DFT results

C24H18N6 (space group P-1, triclinic), at 1 GPa
functional: rVV10
remark: without LO-TO splitting
highest-frequency Γ mode without LO–TO splitting: 3188 cm^-1

BiCdIn (space group Pnma, orthorhombic)
functional: MACE-MPA-0 (machine-learned potential)
remark: without LO-TO splitting
highest-frequency Γ mode without LO–TO splitting: 95 cm^-1

BiYO4 (space group I41/amd, tetragonal)
functional: LDA+U
remark: without LO-TO splitting
highest-frequency Γ mode without LO–TO splitting: 681 cm^-1

AgRhMg5 (space group P4/mmm, tetragonal)
functional: GGA-PBEsol
remark: without LO-TO splitting
highest-frequency Γ mode without LO–TO splitting: 302 cm^-1

RuCo3GeSi3 (space group R3)
functional: PET-OMat-S (machine-learned potential)
remark: without LO-TO splitting
highest-frequency Γ mode without LO–TO splitting: 402 cm^-1

InZnAgPd (space group F-43m, cubic)
functional: HSE
remark: without LO-TO splitting
highest-frequency Γ mode without LO–TO splitting: 151 cm^-1

carbonyl sulfide (COS) (space group R3m, rhombohedral), at 3 GPa
functional: LDA
remark: without LO-TO splitting
highest-frequency Γ mode without LO–TO splitting: 2027 cm^-1
experiment: COS (R3m): highest zone-centre phonon 2004 cm⁻¹ (film, 65 K, infrared transmission at normal incidence)

TaCr2TiC2 (space group P63/mmc, hexagonal)
functional: PET-OMat-S (machine-learned potential)
remark: without LO-TO splitting
highest-frequency Γ mode without LO–TO splitting: 647 cm^-1

K2Te5 (space group C2/m, monoclinic)
functional: PET-MAD-S 1.6 (machine-learned potential)
remark: without LO-TO splitting
highest-frequency Γ mode without LO–TO splitting: 156 cm^-1

RhCoTa4 (space group F-43m, cubic)
functional: HSE
remark: not the ground state; doubtful; without LO-TO splitting
highest-frequency Γ mode without LO–TO splitting: 329 cm^-1

Ag2SrTe2 (space group I4/mmm, tetragonal)
functional: rev-vdW-DF2
remark: without LO-TO splitting
highest-frequency Γ mode without LO–TO splitting: 128 cm^-1

Zr4TiC2Se (space group P-6m2)
functional: GGA-PBEsol
remark: without LO-TO splitting
highest-frequency Γ mode without LO–TO splitting: 564 cm^-1

HgCdSSe (space group P3m1, trigonal), -2.4% biaxial strain in the (0001) plane, other dimensions held
functional: MACE-MPA-0 (machine-learned potential)
remark: without LO-TO splitting
highest-frequency Γ mode without LO–TO splitting: 242 cm^-1

KPtH3 (space group P63/mmc)
functional: r²SCAN
remark: without LO-TO splitting
highest-frequency Γ mode without LO–TO splitting: 1555 cm^-1

Ba2PbWO6 (space group C2/m)
functional: PET-OMAD-S+D3(BJ) (machine-learned potential)
remark: without LO-TO splitting
highest-frequency Γ mode without LO–TO splitting: 776 cm^-1

TaZrK2O6 (space group Fm-3m, cubic)
functional: HSEsol
remark: without LO-TO splitting
highest-frequency Γ mode without LO–TO splitting: 894 cm^-1